Computed values

compound	space group	system	method	remark	result	experiment
orthorhombic BaV3O6 (barium vanadium oxide)	Immm	-	r²SCAN	-	G 95 GPa; modulus of elasticity in tension 240 GPa	-
monoclinic LiSbO2	C2/c	-	DD-r²SCANH with spin-orbit coupling	-	calculated electronic band gap 3.9 eV	-
orthorhombic Ca2Au3As (calcium gold arsenide)	Fmmm	(110) surface	r²SCAN	-	γ_surf 0.7 J m⁻²	-
rhombohedral Bi2Ge3Te6	R3m	-	r²SCAN+rVV10	-	particle elongation (Gibbs–Wulff construction) 1; ECS flatness 2.49; largest {hkl} Wulff area fraction 54 %; area-averaged γ of the equilibrium crystal shape (ECS) 0.29 J m⁻²; energy of formation of a 5 nm nanocrystal -0.029 eV/atom; ECS sphericity 0.78	-
tetragonal HfZr2Si2 (hafnium zirconium silicide)	P4/mbm	-	r²SCAN+rVV10	-	ρ_calc 7.55 g/cm³; energy above the convex hull of competing phases -9 meV atom⁻¹; E_coh 6.59 eV/atom; density of states at the Fermi energy 0.73 per eV per atom	-
monoclinic W2N3 (tungsten nitride)	Cm	(011) surface	r²SCAN+rVV10	-	γ_surf 2.7 J m⁻²	-
rhombohedral Dy2Cu12Ga5 intermetallic	R-3m	(0001) surface	r²SCAN	-	γ_surf 1.4 J m⁻²	-
orthorhombic Ti2Zn5Ge (titanium zinc germanide)	Pbam	(201) surface	r²SCAN	-	γ_surf 1.6 J m⁻²	-
orthorhombic La3GaSe6 (lanthanum gallium selenide)	Cmc2_1	(111) surface	r²SCAN	-	γ_surf 0.6 J m⁻²	-
orthorhombic AgAsS	Pnma	-	HSE06	-	magnetic moment 0.0 μB per atom	-
trigonal Y2ScN3 (yttrium scandium nitride)	P-3m1	H in an interstitial position	a hydrogen-like model (on r²SCAN's band mass)	a hydrogen-like estimate	HSE06 donor ionization energy 0.00 eV; deepest defect level from the nearest band edge (HSE06) 0.00 eV	-
monoclinic BaZr(AsO4)2	C2/m	start: r²SCAN	G0W0@r²SCAN	-	min. Eg^dir (G0W0, r2SCAN start) 6.94 eV; offset of the smallest direct gap above the band gap in G0W0 starting from r2SCAN 0.05 eV	-
tetragonal Fe2Co3 intermetallic	I4/mmm	(110) surface	RPBE	-	RPBE adsorption energy of C 1.654 eV; energy of adsorption of CH3 (GGA-RPBE) 0.74 eV; RPBE-calculated ΔE_ads(C) − ΔE_ads(CH3) 0.92 eV	-
triclinic NbSe2Cl2	P-1	Ti-for-Se substitution	r²SCAN+rVV10, against HSE06's band edges	-	donor ionization energy 0.96 eV; acceptor CTL w.r.t. VBM 1.44 eV; trap depth of the deepest defect level, relative to the nearest band edge 0.92 eV	-
MgHg4Te5	I-4m2	interstitial H	r²SCAN+rVV10	-	volume change on inserting one H atom 23.9 Å3; change in total magnetization of the cell upon insertion of one H atom 0.00 μB	-
Hg3Cd8RuTe12	P1	(111) surface	r²SCAN+rVV10	-	γ_surf 0.4 J m⁻²	-
orthorhombic perovskite SrPbO3	-	-	HSE06	-	calculated minimum direct band gap 1.43 eV; calculated Eg^SOC 1.41 eV	band gap = 1.76 eV (optical)
VIn17Al18P36	Pm	-	PBEsol	the magnetic order is undecided	largest atomic magnetic moment 1.55 μB; net magnetization 0.01 T; energy of the lowest non-ferromagnetic order relative to the ferromagnetic state -1 meV per magnetic atom	-
CoCrTeO6	P21212	-	r²SCAN+U+rVV10	-	exfoliation energy 30.2 meV/Å^2; exfoliation energy E_exf (dispersion term omitted) 11.82 meV/Å^2	-
orthorhombic BaYCuSe3 (barium yttrium copper selenide)	Cmcm	(010) surface	r²SCAN+rVV10	-	γ_surf 0.7 J m⁻²	-
AgZn2GaSe4	I-42m	-	r²SCAN+rVV10	-	average volume per atom 23 Å³/atom	-
cubic Nb4Ga2C (niobium gallium carbide)	F-43m	(100) surface	r²SCAN	-	γ_surf 2.4 J m⁻²	-
L21 Ru2NbAl	-	-	r²SCAN	-	bulk modulus B0 248 GPa	-
hexagonal Mg2SnN (magnesium tin nitride)	P6_3/mmc	(0001) surface	r²SCAN	-	γ_surf 0.8 J m⁻²	-
tetragonal CdBeGe2N4(110)	I-4	-	r²SCAN	-	γ_surf 1.7 J m⁻²	-
monoclinic Fe3PdSb8 (iron palladium antimonide)	P2/m	(110) surface	RPBE	-	RPBE adsorption energy of H 0.04 eV; energy of adsorption of OH (GGA-RPBE) 0.31 eV; RPBE-calculated ΔE_ads(H) − ΔE_ads(OH) -0.27 eV	-
orthorhombic TiReB (titanium rhenium boride)	Cmcm	(111) surface	RPBE	-	energy of adsorption of CO (GGA-RPBE) -1.97 eV	-
Gd2ZrO5	Cmcm	interstitial F	r²SCAN	-	volume change on inserting one F atom -6.0 Å3; change in total magnetization of the cell upon insertion of one F atom 1 μB	-
Mg6Cu2In	P-62m	(0001) surface	r²SCAN	perhaps lowered by a distortion	γ_surf 0.7 J m⁻²	-
tetragonal CaSn4Te5 (calcium tin telluride)	I4/m	-	r²SCAN+rVV10	-	ρ_calc 5.99 g/cm³; E_coh 3.45 eV/atom	-
tetragonal UAu4 intermetallic	I4/m	-	r²SCAN	-	bulk modulus B0 109 GPa	-
triclinic MnTaO4 (manganese tantalum oxide)	P-1	-	r²SCANh	-	calculated minimum direct band gap 2.39 eV; ρ_calc 7.59 g/cm³; energy above the convex hull of competing phases -9 meV atom⁻¹	-